{"formula": "rhombohedral SnSb₂Te₄", "sg": "R3̄m", "case": "nanosheet, thickness of 2 layers", "xc": "optB88-vdW", "electron affinity [eV]": 4.58}
{"formula": "(112̄0)-oriented rhombohedral ordered AlP₀.₅Sb₀.₅ surface", "sg": "R3m", "case": "10.3 Å thick layer", "xc": "DFT (PBEsol)", "electron affinity [eV]": 4.63}
{"formula": "(112̄0)-oriented trigonal ordered Ge₀.₇₅Si₀.₂₅ surface", "sg": "P3m1", "case": "hydrogen-terminated film, 8.0 Å thick", "xc": "DFT (PBE)", "electron affinity [eV]": 3.34}
{"formula": "(112̄0)-oriented trigonal CaMgTe₂ surface", "sg": "P3m1", "case": "4.7 Å thick layer", "xc": "LAK", "electron affinity [eV]": 2.76}
{"formula": "(100)-oriented tetragonal ordered Ge₀.₅Si₀.₅O₂ surface", "sg": "P4̄2₁m", "case": "4.3 Å thick layer", "xc": "HSE06@PBE", "electron affinity [eV]": 5.02}
{"formula": "(112̄0)-oriented rhombohedral Li₂NbBiO₆ surface", "sg": "R3̄", "case": "7.8 Å thick layer", "xc": "HSE06@PBE", "electron affinity [eV]": 5.76}
{"formula": "(110)-oriented NaCl-type SrTe surface", "case": "7.0 Å thick layer", "xc": "PW91", "electron affinity [eV]": 2.78, "observed": "SrTe (Fm-3m): electron affinity = 2.4 eV (temperature dependence of conductivity and thermionic emission)"}
{"formula": "WSSe", "sg": "P-3m1", "case": "sheet, 3 layers", "xc": "HSE06@PBE", "remark": "doubtful", "electron affinity [eV]": 4.00}
{"formula": "(110)-oriented NaCl-type AgCl surface", "case": "3.8 Å thick layer", "xc": "DFT (PBE)", "electron affinity [eV]": 4.26, "observed": "AgCl (Fm-3m): electron affinity = 3 eV"}
{"formula": "(110)-oriented tetragonal ordered Sc₀.₅In₀.₅N surface", "sg": "P4/mmm", "case": "4.6 Å thick layer", "xc": "r²SCAN+SOC", "electron affinity [eV]": 3.70}
{"formula": "(112̄0)-oriented rhombohedral Sn₂SiC surface", "sg": "R3m", "case": "3.8 Å thick layer", "xc": "DFT (PBE)", "electron affinity [eV]": 4.02}
{"formula": "InP", "case": "thin film exposing the (110) face, approx. thickness 8 Å, Sb instead of the outermost P", "xc": "PBE+D3", "electron affinity [eV]": 3.71}
{"formula": "MgHg3ZnTe5", "sg": "Imm2", "case": "(100) surface, 4.5 Å film", "xc": "DFT (r2SCAN)", "electron affinity [eV]": 3.57}
{"formula": "(111)-oriented antifluorite Mg₂Si surface", "case": "18.3 Å thick layer", "xc": "DFT (PBEsol)", "electron affinity [eV]": 2.99}
{"formula": "(010)-oriented monoclinic BaSe₂ surface", "sg": "C2/c", "case": "7.2 Å thick layer", "xc": "DFT (r2SCAN)", "electron affinity [eV]": 2.88}
{"formula": "PtS", "case": "thin film exposing the (101) face, approx. thickness 9 Å, Se instead of the outermost S", "xc": "DFT (PBEsol)", "electron affinity [eV]": 5.04}
{"formula": "(110)-oriented zinc-blende GaP surface", "sg": "F4̄3m", "case": "7.8 Å thick layer", "xc": "DFT (PBE)", "electron affinity [eV]": 4.08, "observed": "electron affinity = 3.74 eV ((110) face, photoemission ionisation energy less the band gap)"}
{"formula": "(001)-oriented scheelite-type CaMoO₄ surface", "sg": "I4₁/a", "case": "11.6 Å thick layer", "xc": "DFT (PBEsol)", "electron affinity [eV]": 4.24}
{"formula": "hexagonal PtO₂", "sg": "P6₃mc", "case": "nanosheet, thickness of 2 layers", "xc": "vdW-DF-cx", "electron affinity [eV]": 5.58}
{"formula": "CdZnTe2", "sg": "R3m", "case": "(11-20) surface, 4.5 Å film", "xc": "PBE+D3(BJ)", "electron affinity [eV]": 2.96}
{"formula": "(112̄0)-oriented rhombohedral PbCdSeTe surface", "sg": "R3m", "case": "8.7 Å thick layer", "xc": "DFT (PBE)", "electron affinity [eV]": 3.45}
{"formula": "(110)-oriented zinc-blende InN surface", "case": "14.1 Å thick layer", "xc": "hybrid DFT (HSE06)", "electron affinity [eV]": 4.84, "observed": "InN (P63mc): electron affinity = 5.8 eV"}
{"formula": "monoclinic ordered Sb₂Se₁.₅Te₁.₅", "sg": "C2/m", "case": "nanosheet, thickness of 2 layers", "xc": "hybrid DFT (HSE06)", "electron affinity [eV]": 4.56}
{"formula": "(112̄0)-oriented rhombohedral Al₅PAs₃Sb surface", "sg": "R3m", "case": "4.1 Å thick layer", "xc": "DFT (PBE)", "electron affinity [eV]": 3.70}
{"formula": "(001)-oriented β-TaNO surface", "sg": "P2₁/c", "case": "7.7 Å thick layer", "xc": "DFT (PBE)", "electron affinity [eV]": 4.92}
{"formula": "(0001)-oriented hexagonal Na₃P surface", "case": "4.4 Å thick layer", "xc": "DFT (PBEsol)", "electron affinity [eV]": 2.12}
{"formula": "orthorhombic ordered W₀.₅Mo₀.₅O₃", "sg": "Pmn2₁", "case": "nanosheet, number of layers: 1", "xc": "r²SCAN+rVV10", "remark": "doubtful", "electron affinity [eV]": 6.89}
{"formula": "(112̄0)-oriented rhombohedral SnGeSeTe surface", "sg": "R3m", "case": "4.2 Å thick layer", "xc": "HSE06@PBE", "electron affinity [eV]": 3.70}
{"formula": "beta-Sn3N4", "sg": "P63/m", "case": "(0001) surface, 5.2 Å film", "xc": "DFT (PBEsol)", "electron affinity [eV]": 5.61}
{"formula": "(112̄0)-oriented rhombohedral ordered AlAs₀.₅Sb₀.₅ surface", "sg": "R3m", "case": "10.5 Å thick layer", "xc": "PBE0@PBE", "electron affinity [eV]": 3.90}
{"formula": "Ga3AlAs4", "sg": "P3m1", "case": "(11-20) surface, 8.1 Å film", "xc": "DFT (PBE)", "electron affinity [eV]": 3.85}
{"formula": "(112̄0)-oriented CuPt-ordered In₀.₅Ga₀.₅As surface", "case": "8.4 Å thick layer", "xc": "DFT (PBEsol)", "electron affinity [eV]": 4.08}